Computed values

Compound & Symmetry & System & measured & Method & Remark & Result \\
\hline
Ni2V2O7 & P21/c & - & - & DFT (r2SCAN) & - & density 4.48 g/cm3; formation energy ΔE$_{cp}$ relative to the most competing phases -6 meV per atom; atomization energy per atom 5.59 eV/atom \\
Sn$_{2}$Ni$_{2}$MgY & P$\bar{3}$m1, trigonal & - & - & DFT (PBEsol) & - & enthalpy of formation -0.49 eV/atom \\
PtCo$_{2}$Te$_{6}$ & P$\bar{3}$1m, trigonal & (0001) surface plane, non-spin-polarized & - & r2SCAN+rVV10 & - & work function Φ 5.05 eV \\
Pb$_{31}$GeSe$_{32}$ & Pm$\bar{3}$m, cubic & non-spin-polarized & - & r2SCAN+rVV10 & - & density 8.15 g/cm3; atomization energy per atom 3.57 eV/atom \\
W$_{7}$NbSe$_{16}$ & P$\bar{6}$m2, hexagonal & - & - & r2SCAN+rVV10 & - & shear modulus μ 37 GPa; tensile modulus 90 GPa \\
Y3Ru2Au & P4/mmm & - & - & DFT (r2SCAN) & - & cell volume per atom 20.7 Å3/atom \\
AlMn$_{3}$C & Pm$\bar{3}$m, cubic & - & - & DFT (r2SCAN) & - & shear modulus μ 79 GPa; tensile modulus 193 GPa \\
Mo$_{7}$Sc$_{16}$TeO$_{48}$ & Fmmm, orthorhombic & - & - & r2SCANh & - & enthalpy of formation -3.02 eV/atom \\
Mg$_{2}$TeSe & R3m, rhombohedral & thallium substituting for magnesium & - & r2SCAN+rVV10, against HSE06's band edges & - & acceptor level above the VBM 1.48 eV; deepest defect energy level (above the VBM or below the CBM, whichever is closer) 1.15 eV \\
MgBa$_{2}$Li$_{6}$ & C2/m, monoclinic & neutral magnesium-site vacancy, Mg-rich regime & - & r2SCAN+rVV10 & - & E$_{form}$ 0.34 eV \\
Co$_{4}$Sr$_{6}$O$_{13}$ & Cmmm, orthorhombic & - & - & DFT (r2SCAN) & - & shear modulus μ 64 GPa; tensile modulus 163 GPa \\
Cu2HgGeSe2S2 & C2 & - & - & hybrid DFT (HSE06) & - & cell volume per atom 21.8 Å3/atom \\
AlZnNi$_{3}$Ca & P2/m, monoclinic & helium in an interstitial position & - & DFT (r2SCAN) & - & binding energy of an extra helium atom to the host lattice -1.47 eV; partial atomic volume of a single added He atom 4.3 Å^3; ΔM$_{tot}$ of the cell on adding one He atom 0.00 μB \\
Ag$_{2}$KSbS$_{4}$ & I$\bar{4}$2m, tetragonal & - & - & hybrid DFT (HSE06) & - & net magnetization 0.00 μB/atom \\
La$_{5}$N$_{4}$F & Immm, orthorhombic & (010) surface plane & - & DFT (r2SCAN) & - & work function Φ 2.20 eV \\
GaPt$_{2}$U & P6$_{3}$/mmc, hexagonal & - & - & DFT (r2SCAN) & - & cell volume per atom 19.1 Å3/atom \\
In$_{3}$Se$_{4}$ & R$\bar{3}$m, rhombohedral & (0001) surface plane & - & RPBE & - & E$_{ad}$ of H using RPBE 0.96 eV \\
rhodium silicide (RhSi) & Pnma, orthorhombic & (011) surface plane & - & DFT (r2SCAN) & - & adsorption energy of intact CO$_{2}$ (r²SCAN) -0.61 eV \\
ScBi$_{3}$O$_{6}$ & R$\bar{3}$, rhombohedral & magnesium in an interstitial position & - & the study of a defect (r2SCAN, against HSE06's band edges) & - & ΔH$_{f}$ of the defect at E$_{F}$ = E$_{VBM}$ + E$_{g}$/2 in its most favorable growth limit 1.69 eV; formation energy of the interstitial with the Fermi level at midgap, referenced to the pure element -2.12 eV \\
cubic lead zirconate & - & - & PbZrO3 (Pbam): volume 14.25 Å³/atom (300 K, diffraction) & DFT (r2SCAN) & - & cell volume per atom 14.4 Å3/atom \\
Hg$_{2}$Ge$_{2}$As$_{3}$P & C2, monoclinic & (201) surface plane & - & RPBE & relaxed again to a volume 9% larger than its try's & E$_{ad}$ of H using RPBE 0.04 eV \\
Ge$_{5}$Te$_{4}$Se & Imm2, orthorhombic & - & - & hybrid DFT (HSE06) & - & calculated minimum direct band gap 0.84 eV; calculated E$_{g}$ (with SOC) 0.59 eV \\
Ag$_{32}$TcY$_{31}$ & Im$\bar{3}$m, cubic & - & - & DFT (r2SCAN) & - & enthalpy of formation -0.29 eV/atom \\
LaAs$_{2}$P$_{3}$ & P2$_{1}$/m, monoclinic & - & - & hybrid DFT (HSE06) & - & calculated minimum direct band gap 1.00 eV; calculated E$_{g}$ (with SOC) 0.28 eV; density 4.77 g/cm3; formation energy ΔE$_{cp}$ relative to the most competing phases 72 meV per atom \\